orthorhombic AgAlO₂ by TASK => calculated E_g 2.12 eV; vs experiment: band gap 2.83 eV